First-principles data

r2SCAN, quasi-harmonic to first order predicts that Cu3Ti-type Cu3Sn has a mean linear thermal expansion coefficient at 300 K from r2SCAN of 19.3 10⁻⁶/K, a mode-averaged Grüneisen parameter at 300 K calculated with the r²SCAN functional of 2.43 and a thermal pressure coefficient αK_T at 300 K calculated with r²SCAN of 6.92 MPa/K. Experimentally, it has a linear thermal expansion coefficient of 19 10⁻⁶/K (polycrystal, 293 K, push-rod dilatometry from -50 to 200 C).
r2SCAN, quasi-harmonic to first order predicts that rhombohedral NaBiTi2O6 in R3 has a mean linear thermal expansion coefficient at 300 K from r2SCAN of 9.5 10⁻⁶/K, a r²SCAN mean coefficient of linear thermal expansion (CLTE) between 300 and 1000 K of 10.4 10⁻⁶/K, a mode-averaged Grüneisen parameter at 300 K calculated with the r²SCAN functional of 1.16 and a thermal pressure coefficient αK_T at 300 K calculated with r²SCAN of 3.22 MPa/K.
r2SCAN, quasi-harmonic to first order predicts that tetragonal MgGaAlO4 in P4122 has a mean linear thermal expansion coefficient at 300 K from r2SCAN of 5.7 10⁻⁶/K, a r²SCAN mean coefficient of linear thermal expansion (CLTE) between 300 and 1000 K of 7.6 10⁻⁶/K, a mode-averaged Grüneisen parameter at 300 K calculated with the r²SCAN functional of 1.16 and a thermal pressure coefficient αK_T at 300 K calculated with r²SCAN of 3.41 MPa/K.
r2SCAN, quasi-harmonic to first order predicts that tetragonal Ta5W4 in I4/mmm has a mean linear thermal expansion coefficient at 300 K from r2SCAN of 5.3 10⁻⁶/K, a r²SCAN mean coefficient of linear thermal expansion (CLTE) between 300 and 1000 K of 5.5 10⁻⁶/K, a mode-averaged Grüneisen parameter at 300 K calculated with the r²SCAN functional of 1.64 and a thermal pressure coefficient αK_T at 300 K calculated with r²SCAN of 3.92 MPa/K.